Calculated properties

α-GeTe (space group R3m), +1.5% biaxial strain in the (0001) plane
functional: DFT (PBEsol)
strain normal to the (0001) plane: -1.350 %

PbSnMoO6 (space group P312)
functional: SevenNet-0 (machine-learned potential)
elastic constant C44: 26.09 GPa
Poisson's ratio (Hill average): 0.337
longitudinal speed of sound in a polycrystal: 4.264 km/s
transverse speed of sound in a polycrystal: 2.113 km/s
elastic Debye temperature: 285.4 K

HfPtSe2Te2 (space group P3m1)
functional: r2SCAN+rVV10
volume: 26.2 Å³/atom

Pt6STe5 (space group Cm), +1.8% shear deformation between [100] and [010]
functional: DFT (PBE)
density of states within about 0.4 eV of the Fermi level: 0.468 states/eV per atom

4H-Ag, initialized in the P63/mmc phase
functional: GFN1-xTB (tight binding)
volume: 18.9 Å³/atom
experiment: volume = 18.04 Å³/atom (diffraction)

TaW (space group P2/m)
functional: r2SCAN meta-GGA
remark: doubtful: it includes the strain energy of another functional's geometry
formation energy: -0.04 eV/atom

InSb2AlN4 (space group P3m1)
functional: DFT (PBEsol)
density of states within about 0.2 eV of the Fermi level: 0.412 states/eV per atom

Sn3Ge3Si4 (space group Imm2)
functional: MACE-MPA-0 (machine-learned potential)
lowest optical phonon at the zone centre (negative if imaginary): 33.88 cm⁻¹